First-principles data

When monoclinic Ag$_3$TeSe$_4$ (space group C2/m, no. 12) is calculated with GGA-PBEsol, the V/N is 21 A^3/atom. When monoclinic Bi$_3$Cu$_3$Te$_5$Se (space group Cm, no. 8) is calculated with HSE (remark: doubtful: the cells may differ in a second way, such as a distortion that only some of them made, so their differences needn't come from the stated change), the V/N is 29 A^3/atom. Experiment gives WN (P-6m2) a volume of 10.23 Å³/atom (diffraction). We ran r²SCAN on δ-WN (space group P$\bar{6}$m2, no. 187) and found that its V/N is 10 A^3/atom. We ran rev-vdW-DF2 on orthorhombic InScTe$_3$ (space group Cmc2$_1$, no. 36) (uniaxial strain ε = -1.5% along [100]) and found that its V/N is 33 A^3/atom. When tetragonal Hf$_2$GeSiO$_8$ (space group I$\bar{4}$, no. 82) (+1.5% (001) biaxial strain) is calculated with r²SCAN, the V/N is 10 A^3/atom. When tetragonal Al$_3$Ir$_2$Mn (space group P4/mmm, no. 123) (-3.6% (110) biaxial strain) is calculated with r²SCAN (remark: doubtful), the V/N is 13 A^3/atom. When cubic AgNiAs (space group F$\bar{4}$3m, no. 216) is calculated with HSE, the V/N is 16 A^3/atom. We ran r²SCAN on tetragonal HgBe$_2$CdTe$_4$ (space group I$\bar{4}$2m, no. 121) and found that its V/N is 29 A^3/atom. When C12H8Br2AuN4 (space group P-1, no. 2) is calculated with rVV10, the V/N is 13 A^3/atom. When orthorhombic GaNiMgO$_4$ (space group Imma, no. 74) (-0.5% (100) biaxial strain) is calculated with GGA-PBEsol, the V/N is 10 A^3/atom. When tetragonal PdVN$_2$ (space group I$\bar{4}$2d, no. 122) is calculated with PET-OMat-S (machine-learned potential), the V/N is 12 A^3/atom. We ran EAM (force field) on tetragonal Pt$_7$Ti (space group I4/mmm, no. 139) (-0.5% (001) biaxial strain) and found that its V/N is 15 A^3/atom. When 4H-SnS2 (space group P63mc) (+2% uniaxial strain along [11-20]) is calculated with r2SCAN+D3(BJ), the V/N is 23 A^3/atom. When SrSbVO5 (space group P-1) (-2% biaxial strain in the (100) plane) is calculated with GGA-PBEsol, the V/N is 15 A^3/atom. As measured, CO2 (Pa-3) has a volume of 14.82 Å³/atom (150 K, diffraction). We ran vdW-DF3-opt2 on orthorhombic CO$_2$ (space group Pbcn, no. 60) and found that its V/N is 14 A^3/atom. When hexagonal AlGaPd$_2$Cd$_4$ (space group P$\bar{6}$m2, no. 187) (+2.4% (0001) biaxial strain) is calculated with r2SCAN-L, the V/N is 19 A^3/atom. When tetragonal AlPd$_6$Mg (space group P4/mmm, no. 123) is calculated with GGA-PBEsol, the V/N is 15 A^3/atom. When tetragonal InAu$_8$ (space group I4/mmm, no. 139) (uniaxial strain ε = -0.75% along [110]) is calculated with PET-OMat-S (machine-learned potential), the V/N is 18 A^3/atom. In experiments on unstrained Cr2B3 (Cmcm), the volume is 8.10 Å³/atom (diffraction). We ran r²SCAN on orthorhombic Cr$_2$B$_3$ (space group Cmcm, no. 63) (uniaxial strain ε = +0.5% along [010]) and found that its V/N is 8 A^3/atom. We ran GGA-PBEsol on Ge3Si4C3 (space group R3m) (at 4.5 GPa) and found that its V/N is 14 A^3/atom. We ran r²SCAN on monoclinic BiPd$_2$SbAs$_2$ (space group P2$_1$, no. 4) and found that its V/N is 21 A^3/atom. When orthorhombic Al$_4$ScN$_5$ (space group Immm, no. 71) is calculated with r²SCAN, the V/N is 9 A^3/atom. We ran r²SCAN on MgTl2CdF6 (space group P4/mmm) (at 3 GPa) and found that its V/N is 15 A^3/atom. When TiV2Ga3 (space group Cmmm) is calculated with HSE, the V/N is 14 A^3/atom. In the lab, TaYO4 (P2/c) at ambient pressure shows a volume of 12.25 Å³/atom (diffraction). We ran GGA-PBEsol on tetragonal TaYO$_4$ (space group P$\bar{4}$m2, no. 115) (under an applied pressure of 10 GPa) and found that its V/N is 11 A^3/atom. When rhombohedral Sn$_2$Fe$_3$ (space group R$\bar{3}$m, no. 166) (-3% (0001) biaxial strain) is calculated with GGA-PBEsol, the V/N is 15 A^3/atom. When orthorhombic W$_3$Ta$_2$N$_5$ (space group Amm2, no. 38) (under an applied pressure of 10 GPa) is calculated with r²SCAN, the V/N is 10 A^3/atom. When tetragonal Nb$_2$RhIrBa$_2$F$_2$ (space group P$\bar{4}$m2, no. 115) is calculated with PET-MAD-S 1.6 (machine-learned potential), the V/N is 25 A^3/atom. In experiments on AlPO4 (P3121), the volume is 12.86 Å³/atom (diffraction). We ran GGA-PBEsol on orthorhombic AlPO$_4$ (space group Cmcm, no. 63) and found that its V/N is 10 A^3/atom. Experimentally, TlErS2 (R-3m) has a volume of 25.41 Å³/atom (diffraction). When rhombohedral TlErS$_2$ (space group R$\bar{3}$m, no. 166) is calculated with MACE-MPA-0 (machine-learned potential), the V/N is 26 A^3/atom. When Sn5CdTe6 (space group C2/m) (+3% uniaxial strain along [010]) is calculated with GGA-PBEsol, the V/N is 30 A^3/atom. When orthorhombic VGaO$_4$ (space group Cmcm, no. 63) is calculated with r²SCAN, the V/N is 12 A^3/atom.